{"formula": "TiW2", "sg": "P-3m1, no. 164", "xc": "r2SCAN meta-GGA", "ρ_ph(300 K) in the ab plane [μΩ-cm]": 15.26, "c-axis electron-phonon resistivity at 300 K [μΩ-cm]": 16.24, "λ_e-ph": 0.447, "electronic mean free path at T = 300 K [nm]": 5.519}
{"formula": "C15 ZrZn2", "sg": "Fd-3m", "case": "-3% uniaxial strain along [001]", "xc": "r2SCAN meta-GGA", "remark": "doubtful", "ρ_ph(300 K) in the ab plane [μΩ-cm]": 88.68, "c-axis electron-phonon resistivity at 300 K [μΩ-cm]": 102.1, "electronic mean free path at T = 300 K [nm]": 1.333}
{"formula": "δ-WC", "case": "+1.2% uniaxial strain along [0001]", "xc": "r2SCAN meta-GGA", "ρ_ph(300 K) in the ab plane [μΩ-cm]": 14.52, "c-axis electron-phonon resistivity at 300 K [μΩ-cm]": 10.96, "λ_e-ph": 0.140, "electronic mean free path at T = 300 K [nm]": 26.49, "experiment": "unstrained WC (WC type, P-6m2): resistivity = 19.2 μΩ cm"}
{"formula": "CoNiGe2", "sg": "P4/mmm", "case": "on the lattice of CoNiSi2", "xc": "GGA-PBEsol", "ρ_ph(300 K) in the ab plane [μΩ-cm]": 21.07, "c-axis electron-phonon resistivity at 300 K [μΩ-cm]": 23.05, "λ_e-ph": 0.763, "electronic mean free path at T = 300 K [nm]": 5.004}
{"formula": "Cu2Al3", "sg": "P-3m1, no. 164", "case": "+2% biaxial strain in the (0001) plane", "xc": "GGA-PBEsol", "ρ_ph(300 K) in the ab plane [μΩ-cm]": 9.352, "c-axis electron-phonon resistivity at 300 K [μΩ-cm]": 11.77, "λ_e-ph": 0.327, "electronic mean free path at T = 300 K [nm]": 13.88}
{"formula": "HfWN", "sg": "P3m1, no. 156", "case": "on the lattice of HfWC", "xc": "GGA-PBEsol", "ρ_ph(300 K) in the ab plane [μΩ-cm]": 28.41, "c-axis electron-phonon resistivity at 300 K [μΩ-cm]": 20.08, "λ_e-ph": 0.583, "electronic mean free path at T = 300 K [nm]": 4.937}
{"formula": "YNi2P2", "sg": "I4/mmm", "xc": "GGA-PBEsol", "ρ_ph(300 K) in the ab plane [μΩ-cm]": 18.76, "c-axis electron-phonon resistivity at 300 K [μΩ-cm]": 12.40, "λ_e-ph": 0.252, "electronic mean free path at T = 300 K [nm]": 10.67}
{"formula": "TiAl", "sg": "P-3m1, no. 164", "case": "4 + 4 superlattice", "xc": "GGA-PBEsol", "ρ_ph(300 K) in the ab plane [μΩ-cm]": 34.74, "c-axis electron-phonon resistivity at 300 K [μΩ-cm]": 193.2, "λ_e-ph": 0.904, "electronic mean free path at T = 300 K [nm]": 3.456, "experiment": "TiAl (P4/mmm): resistivity = 31 μΩ cm (295 K); TiAl (phase not stated): resistivity = 48.5 μΩ cm (fused sample)"}
{"formula": "hcp Cd", "sg": "P63/mmc", "xc": "GGA-PBEsol", "ρ_ph(300 K) in the ab plane [μΩ-cm]": 8.954, "c-axis electron-phonon resistivity at 300 K [μΩ-cm]": 13.34, "λ_e-ph": 0.605, "electronic mean free path at T = 300 K [nm]": 12.50, "experiment": "resistivity = 6.35 μΩ cm (in the basal plane, 273 K), resistivity = 7.73 μΩ cm (along c, near 273 K (temperature printed as 237 K)), electron–phonon coupling constant = 0.38 (hcp)"}
{"formula": "D022 NbAl3", "xc": "GGA-PBEsol", "remark": "doubtful", "ρ_ph(300 K) in the ab plane [μΩ-cm]": 22.30, "c-axis electron-phonon resistivity at 300 K [μΩ-cm]": 19.33, "λ_e-ph": 0.066, "electronic mean free path at T = 300 K [nm]": 43.73}
{"formula": "NiAs-type PdSb", "xc": "r2SCAN meta-GGA", "ρ_ph(300 K) in the ab plane [μΩ-cm]": 14.09, "c-axis electron-phonon resistivity at 300 K [μΩ-cm]": 15.78, "λ_e-ph": 0.531, "electronic mean free path at T = 300 K [nm]": 7.595}
{"formula": "TaNb2CN2", "sg": "P-6m2", "xc": "r2SCAN meta-GGA", "ρ_ph(300 K) in the ab plane [μΩ-cm]": 14.48, "c-axis electron-phonon resistivity at 300 K [μΩ-cm]": 117.7, "λ_e-ph": 0.302, "electronic mean free path at T = 300 K [nm]": 7.353}
{"formula": "NiAs-type NiS", "case": "at 10 GPa", "xc": "GGA-PBEsol", "ρ_ph(300 K) in the ab plane [μΩ-cm]": 44.97, "c-axis electron-phonon resistivity at 300 K [μΩ-cm]": 23.89, "λ_e-ph": 0.693, "electronic mean free path at T = 300 K [nm]": 3.492}
{"formula": "TiTaC2", "sg": "P4/mmm", "xc": "r2SCAN meta-GGA", "ρ_ph(300 K) in the ab plane [μΩ-cm]": 15.90, "c-axis electron-phonon resistivity at 300 K [μΩ-cm]": 14.28, "λ_e-ph": 0.530, "electronic mean free path at T = 300 K [nm]": 6.423}
{"formula": "hcp Zn", "xc": "r2SCAN meta-GGA", "ρ_ph(300 K) in the ab plane [μΩ-cm]": 7.888, "c-axis electron-phonon resistivity at 300 K [μΩ-cm]": 10.42, "λ_e-ph": 0.636, "electronic mean free path at T = 300 K [nm]": 11.85, "experiment": "resistivity = 5.8 μΩ cm (in the basal plane, heading says room temperature, text says near 0 C), resistivity = 6.1 μΩ cm (hexagonal, single crystal, along c, 298 K), electron–phonon coupling constant = 0.38 (by McMillan's formula, from Tc and Debye temperature, mu* = 0.1)"}
{"formula": "PtCu3", "sg": "Pm-3m, no. 221", "case": "+1.5% biaxial strain in the (111) plane, other dimensions held", "xc": "GGA-PBEsol", "remark": "doubtful", "ρ_ph(300 K) in the ab plane [μΩ-cm]": 3.700, "c-axis electron-phonon resistivity at 300 K [μΩ-cm]": 3.407, "λ_e-ph": 0.126, "electronic mean free path at T = 300 K [nm]": 27.21, "experiment": "unstrained PtCu3 (Pm-3m): resistivity = 2.7 μΩ cm (298 K, ordered, phonon part only); unstrained PtCu3 (ordered L1_2, Pm-3m): resistivity = 2.7 μΩ cm (298 K, phonon part only, residual resistivity subtracted)"}
{"formula": "HfNbC2", "sg": "P4/mmm, no. 123", "case": "1 + 1 superlattice", "xc": "r2SCAN meta-GGA", "ρ_ph(300 K) in the ab plane [μΩ-cm]": 28.07, "c-axis electron-phonon resistivity at 300 K [μΩ-cm]": 17.09, "λ_e-ph": 0.751, "electronic mean free path at T = 300 K [nm]": 5.025}
{"formula": "hexagonal ReB2", "case": "+1% uniaxial strain along [0001]", "xc": "GGA-PBEsol", "ρ_ph(300 K) in the ab plane [μΩ-cm]": 12.52, "c-axis electron-phonon resistivity at 300 K [μΩ-cm]": 2.956, "λ_e-ph": 0.226, "electronic mean free path at T = 300 K [nm]": 17.32}
{"formula": "B2 CoAl", "sg": "Pm-3m, no. 221", "case": "-2% uniaxial strain along [001]", "xc": "GGA-PBEsol", "ρ_ph(300 K) in the ab plane [μΩ-cm]": 3.828, "c-axis electron-phonon resistivity at 300 K [μΩ-cm]": 4.031, "λ_e-ph": 0.067, "electronic mean free path at T = 300 K [nm]": 62.34, "experiment": "unstrained CoAl (Pm-3m): resistivity = 14 μΩ cm (295 K); unstrained CoAl (Pm-3m): resistivity = 16.6 μΩ cm"}
{"formula": "4H-Ag", "case": "-4.5% biaxial strain in the (0001) plane, other dimensions held", "xc": "GGA-PBEsol", "ρ_ph(300 K) in the ab plane [μΩ-cm]": 1.331, "c-axis electron-phonon resistivity at 300 K [μΩ-cm]": 1.452, "λ_e-ph": 0.104, "electronic mean free path at T = 300 K [nm]": 61.33, "experiment": "unstrained Ag (Fm-3m): resistivity = 1.6 μΩ cm (300 K), resistivity = 1.59 μΩ cm (DC), electron–phonon coupling constant = 0.11 (tunnelling)"}
{"formula": "alpha-Hf", "case": "+2% biaxial strain in the (0001) plane", "xc": "GGA-PBEsol", "ρ_ph(300 K) in the ab plane [μΩ-cm]": 31.36, "c-axis electron-phonon resistivity at 300 K [μΩ-cm]": 31.54, "λ_e-ph": 0.436, "electronic mean free path at T = 300 K [nm]": 4.727, "experiment": "unstrained Hf (P63/mmc): electron–phonon coupling constant = 0.34 (by McMillan's formula, from Tc and Debye temperature, mu* = 0.13); unstrained Hf (hexagonal, P63/mmc): resistivity = 32 μΩ cm (single crystal, in the basal plane, 273 K), resistivity = 32.7 μΩ cm (single crystal, along c, 273 K)"}
{"formula": "Ti2Ag", "sg": "I4/mmm, no. 139", "xc": "GGA-PBEsol", "ρ_ph(300 K) in the ab plane [μΩ-cm]": 28.92, "c-axis electron-phonon resistivity at 300 K [μΩ-cm]": 19.35, "λ_e-ph": 0.354, "electronic mean free path at T = 300 K [nm]": 6.387}
{"formula": "ε-TiH2", "xc": "GGA-PBEsol", "remark": "doubtful", "ρ_ph(300 K) in the ab plane [μΩ-cm]": 24.58, "c-axis electron-phonon resistivity at 300 K [μΩ-cm]": 22.64, "λ_e-ph": 0.252, "experiment": "TiH2 (Fm-3m): resistivity = 71 μΩ cm (polycrystal, 298 K, AC impedance at 10 Hz)"}
{"formula": "fcc Ca", "sg": "Fm-3m, no. 225", "case": "-1.5% biaxial strain in the (001) plane", "xc": "GGA-PBEsol", "ρ_ph(300 K) in the ab plane [μΩ-cm]": 10.17, "c-axis electron-phonon resistivity at 300 K [μΩ-cm]": 10.28, "electronic mean free path at T = 300 K [nm]": 15.50, "experiment": "unstrained Ca (Fm-3m): resistivity = 3.6 μΩ cm (298 K, conductivity); unstrained Ca (fcc, Fm-3m): resistivity = 3.43 μΩ cm"}